Simulation summary

Task: estimate the LDA result for zinc on the manganese site in G-phase MnAl12 (1/4 substitution).
Answer: density of states within about 0.4 eV of the Fermi energy 0.362 states/eV per atom

Q: What does rev-vdW-DF2 give for tellurium on the selenium site (site 7 of 7) in Pt1 S1 Se7 Sn3 [No. 1] (1/14 substitution)?
A: The energy of substitution is 0.6 eV.

Task: estimate the r2SCAN+rVV10 result for the (11-20) surface of KIrF6 [R-3m] (11.4 Å film) (remark: doubtful: it includes the strain energy of another functional's geometry).
Answer: surface energy per unit area 0.2 J/m^2

Task: estimate the PBEsol result for Co6 Ga5 Ge1 [No. 65] (remark: without LO-TO splitting).
Answer: top zone-centre optical mode 272 cm-1

Task: estimate the HSE06 result for scandium on the niobium site in Ga1 Nb2 Zn3 [No. 166] (1/8 substitution).
Answer: density of states within about 0.4 eV of the Fermi energy 0.371 states/eV per atom

Q: What does HISS give for the (100) surface of Ag1 Ga1 Sc1 [No. 71] (t_film = 8.9 Å)?
A: The calculated E_gap is 0.0 eV.

Task: estimate the r2SCAN+D3(BJ) result for bismuth on the sulfur site (next to 3 Pt) in a sheet of Pt3 S2 Se6 V1 (1/6 substitution).
Answer: total magnetic moment per cell 2.063 μB and maximum local spin moment 1.205 μB

Q: What does HSE06 give for La4 Ni1 Pd2 Pt1 [No. 25]?
A: The calculated E_gap is 0.0 eV.

Task: estimate the PBEsol result for Cd3 S3 Te2 Zn2 [No. 8].
Answer: V/N 26 Å³ per atom

Q: What does PET-OMat-S (machine-learned potential) give for neutral interstitial silver in Ag1 Au6 Sn1 [No. 187] (24-atom supercell, elemental reference states)?
A: The ΔEf is 1.7 eV.

Task: estimate the r2SCAN result for Sb substituting for Ge (site 1 of 3) in Sr2AgGa3Ge4 [C222] (1 in 12) (remark: doubtful: the k-mesh, or the interpolation on it, may be too coarse).
Answer: lattice constant a 6.537 angstrom and b-axis lattice constant 6.690 angstrom

Task: estimate the r2SCAN+rVV10 result for a neutral Co-on-B antisite (site 2 of 2) in MgScCo4B4 [P4/mmm] (40-atom cell).
Answer: density of states within about 0.4 eV of the Fermi energy 0.479 states/eV per atom

Task: estimate the MS0 result for I substituting for S in TiS [P-6m2] (1 in 27).
Answer: density of states within about 0.4 eV of the Fermi energy 0.267 states/eV per atom

Task: estimate the PBEsol result for Ga1 Mn1 Zn11 [No. 8].
Answer: V/N 15 Å³ per atom

Task: estimate the r2SCAN result for a neutral Nb vacancy (site 1 of 2) in Nb2TiSiC4 [P3m1] (32-atom cell, from the pure elements).
Answer: ΔEf 3.9 eV

Q: What does HSE06 give for Sc2W2C3 [C2/m]?
A: The calculated E_gap is 0.0 eV.

Q: What does OFR2 give for a neutral magnesium-on-iridium antisite in Ir4 Mg1 Y1 [No. 216] (24-atom supercell, elemental reference states) (remark: doubtful: it includes the strain energy of another functional's geometry)?
A: The ΔEf is 0.0 eV.

Q: What does HISS give for H4 Pd1 Rb2 [No. 139] (remark: doubtful)?
A: The hole conductivity effective mass (directional harmonic mean) is 8.746 mₑ.

Task: estimate the PET-OMat-S (machine-learned potential) result for the (10-11) surface of Fe3 Ga2 [No. 166] (t_film = 6.7 Å).
Answer: surface energy per unit area 1.5 J/m^2

Q: What does HSE12s give for Ba2CuGa3Ge4 [P-4m2]?
A: The density of states within about 0.4 eV of the Fermi energy is 0.256 states/eV per atom.

Q: What does LC-ωPBE give for a neutral missing fluorine atom (5-fold site) in hexagonal Rb2GeF6 [No. 186] (36-atom supercell)?
A: The calculated energy separation between the highest filled and lowest empty states is 7.681 eV, the total magnetic moment per cell is 1 μB and the maximum local spin moment is 0.174 μB.

Q: What does LDA give for Ti3SiO [Cmcm]?
A: The calculated E_gap is 0.0 eV.

Task: estimate the HSE12s result for the (11-20) surface of Cu5 Ni1 [No. 164] (t_film = 7.5 Å) (remark: doubtful).
Answer: electron work function 4.3 eV

Task: estimate the PBEsol result for the (100) surface of Nd1 Rh1 Si3 [No. 107] (t_film = 4.2 Å).
Answer: electron work function 4.3 eV

Task: estimate the HSE06 result for the (11-20) surface of Cr1 Fr1 Se2 [No. 160] (t_film = 7.7 Å).
Answer: ionization potential (IP) 3.0 eV

Q: What does r2SCAN give for Bi1 Ni1 Te1 [No. 31]?
A: The lattice constant a is 4.006 angstrom, the b-axis lattice constant is 5.419 angstrom and the c-axis lattice parameter is 6.454 angstrom.

Task: estimate the PBEsol result for a neutral Zn vacancy (site 6 of 7) in HgZn7S6Se2 [P3m1] (48-atom cell, from the pure elements).
Answer: ΔEf 3.4 eV

Q: What does mBEEF give for the (10-10) surface of In1 Li1 Se2 [No. 166] (t_film = 7.9 Å)?
A: The calculated E_gap is 0.0 eV.
Experiment gives bulk In1 Li1 Se2 (Pna21) a band gap of 2.83 eV (300 K, UV-vis-NIR transmission).

Task: estimate the rMS-RPBEl result for tin on the silicon site in MgSiO3 post-perovskite [No. 63] (1/12 substitution) (remark: doubtful: it includes the strain energy of another functional's geometry).
Answer: energy of substitution 4.1 eV

Task: estimate the PBEsol result for the (001) surface of Mg4In5Ga [P-1] (13.5 Å film) (remark: doubtful).
Answer: density of states within about 0.2 eV of the Fermi energy 0.391 states/eV per atom

Task: estimate the r2SCAN+SOC result for a neutral sulfur-on-niobium antisite (site 1 of 2) in In1 Nb6 S8 [No. 143] (30-atom supercell).
Answer: density of states within about 0.4 eV of the Fermi energy 0.308 states/eV per atom

Q: What does HSE06 give for a neutral missing boron atom in B1 Ni2 [No. 225] (24-atom supercell)?
A: The density of states within about 0.4 eV of the Fermi energy is 0.383 states/eV per atom.